Calculated properties

- Zr3SiO8 [Amm2], on the lattice of Zr3TiO8: PBEsol computed smallest valence-to-conduction band gap at the same k-point 3.346 eV
- Co4Fe3Ni5 [Pmm2, orthorhombic], +3.6% shear, axes [001] and [010]: PBEsol near-Fermi-level density of states (DOS, window half-width ≈ 0.4 eV) 0.891 states/eV per atom, near-E_F spin polarization -45.14 %, maximum atom-resolved spin moment 2.735 Bohr magnetons, strain energy 6.385 meV per atom, shear stress 5.465 GPa
- Mg3Se8Zn5 [Pm, monoclinic]: PBEsol orientationally averaged effective hole mass (harmonic average) 0.375 m₀
- Ruddlesden-Popper Ba2SnO4 [I4/mmm]: PBEsol (remark: without LO-TO splitting) highest optical phonon frequency at Γ 596 cm⁻¹
- CdTe6Zn5 [Amm2, orthorhombic]: PBE+D3(BJ) ΔH_f -0.07 eV atom⁻¹
- O2PbSn [P4mm, tetragonal]: r2SCAN+rVV10 frequency of the lowest Γ-point optical mode (negative values denote imaginary frequencies) 102.2 cm⁻¹
- Ge7Sn [Amm2, orthorhombic]: PBE computed electronic band gap 0.00 eV [experiment: Ge7Sn (alloy, Fd-3m): band gap = 0.49 eV (film, 4 K, photoluminescence peak)]
- ILa2Mn2 [P-6m2, hexagonal]: PBEsol near-Fermi-level density of states (DOS, window half-width ≈ 0.2 eV) 1.100 states/eV per atom
- Ti3Al5 [Pmmm]: PBEsol distance from aluminum to the furthest atom in its first coordination sphere 2.923 Å
- CuO3Zn2 [P3m1, trigonal], P3m1 chemical order, 33% hetero-pairs: SevenNet-0 (machine-learned potential) volume 12.2 A^3/atom
- Sb4SeTe2 [R-3m, rhombohedral]: PET-MAD-S 1.6 (machine-learned potential) (remark: doubtful: it relaxed to a cell whose proportions differ from the given one's by over 8%) volume 32.9 A^3/atom
- NbSi8Ti3 [Pmm2, orthorhombic], -1% uniaxial strain parallel to [100]: PBEsol unit-cell parameter a 3.484 Å, cell parameter along the b axis 3.583 Å, unit-cell edge length c 13.47 Å, density 4.553 g/cm³, mean distance to the closest neighbouring atom 2.491 Å, minimum distance from Si to its nearest neighbors 2.397 Å